Simulation summary

Compound & Space group & Case & Functional & Remark & Average volume per atom [Å3/atom] & experiment \\
\hline
ordered WS$_{1.75}$Se$_{0.25}$ & Pm & ε$_{biax}$ = -1.6% in the (001) plane & PBE+D3(BJ) & - & 17.3 & - \\
GaScSi2O7 & C2 & - & MACE-MPA-0 (machine-learned potential) & - & 11.2 & - \\
TaZrHf$_{2}$Si$_{4}$ & Pmmm & pressure: 12 GPa & DFT-PBE & - & 15.9 & - \\
Ni & - & - & WC & - & 10.4 & volume = 10.94 Å³/atom (diffraction) \\
ScYSi$_{2}$O$_{7}$ & C2 & - & DFT-r2SCAN & - & 12.2 & - \\
La$_{2}$O$_{3}$ & P6/mmm & P321 starting geometry & WC & - & 22.5 & La2O3 (Ia-3): volume = 18.62 Å³/atom (diffraction) \\
NiFe$_{4}$ & I4/mmm & - & MEAM (force field) & - & 11.7 & - \\
Y2GaScN4 & P3m1 & at 3 GPa & SevenNet-0 (machine-learned potential) & - & 15.1 & - \\
Ge$_{2}$ZrSnO$_{6}$ & P4/mmm & pressure: 8 GPa & DFT-r2SCAN & - & 12.9 & - \\
infinite-layer CoCaO$_{2}$ & P4/mmm & - & WC & - & 11.3 & - \\
Zr3FeAl2C & Fd-3m & - & DFT-PBE & - & 16.0 & - \\
FeNi2ZnAl2 & Pm & -1% uniaxial strain along [001] & DFT-PBE & - & 12.0 & - \\
AgNi & P6$_{3}$/mmc & - & MACE-MPA-0 (machine-learned potential) & - & 14.6 & - \\
α-SnCsI$_{3}$ & Pm$\bar{3}$m & uniaxial strain ∥ [001]: -1.6% & r2SCAN+SOC & - & 48.1 & unstrained SnCsI3 (Pnma): volume = 43.59 Å³/atom (300 K, diffraction) \\
W$_{2}$CrCN$_{2}$ & Imm2 & - & MACE-MPA-0 (machine-learned potential) & not the ground state & 9.6 & - \\
MgZn5S4Te2 & P3m1 & +4.5% biaxial strain in the (0001) plane & DFT-PBEsol & - & 24.0 & - \\
Co$_{9}$Fe$_{2}$Mn & P4/mmm & - & DFT-PBE & - & 11.1 & - \\
ZrSc$_{2}$As$_{2}$S$_{2}$ & Pmmm & ε$_{biax}$ = +3% in the (010) plane & SevenNet-l3i5 (machine-learned potential) & - & 22.6 & - \\
ZrN & Fm-3m & at 9 GPa & DFT-PBEsol & - & 11.4 & ZrN (Fm-3m) at ambient pressure: volume = 11.99 Å³/atom (diffraction) \\
Sr2ZrRuO6 & I4/m & +1.5% uniaxial strain along [100] & MACE-MPA-0 (machine-learned potential) & - & 13.6 & - \\
NbWTe4 & P-6m2 & -3% biaxial strain in the (0001) plane & rev-vdW-DF2 & - & 25.2 & - \\
Al & - & - & DFT-PBEsol & - & 16.2 & volume = 16.60 Å³/atom (diffraction) \\
AlGa$_{2}$ScN$_{4}$ & Pm & - & DFT (LDA) & - & 11.6 & - \\
SnSeS & Imma & - & DFT-PBE & - & 26.8 & - \\
orthorhombic tridymite (SiO$_{2}$) & C222$_{1}$ & uniaxial strain ∥ [010]: +1.5% & revPBE+D3(BJ) & - & 13.2 & unstrained SiO2 (C2221): volume = 15.08 Å³/atom (diffraction) \\
CdPbSSe & R3m & uniaxial strain ∥ [0001]: -1% & DFT-PBE & - & 25.0 & - \\
MnPd & P4/mmm & - & MACE-MPA-0 (machine-learned potential) & not the ground state; doubtful: it relaxed to a cell whose proportions differ from the given one's by over 8% & 15.2 & volume = 14.84 Å³/atom (diffraction) \\
Fe$_{2}$CaSrO$_{6}$ & P4/mmm & ε$_{biax}$ = -1.5% in the (100) plane & SevenNet-l3i5 (machine-learned potential) & - & 11.4 & - \\
AgW$_{3}$ & P2/m & - & DFT-PBE & - & 16.5 & - \\
ReNiPt4Ga2 & R-3m & - & PET-OMat-S (machine-learned potential) & - & 15.0 & - \\
ordered HgBr$_{0.5}$I$_{0.5}$ & I4mm & ε$_{biax}$ = +1% in the (110) plane & DFT (LDA) & - & 30.6 & - \\
VTiC$_{2}$ & R$\bar{3}$m & ε$_{biax}$ = -1% in the (11$\bar{2}$0) plane & PET-OMAD-S (machine-learned potential) & - & 9.1 & - \\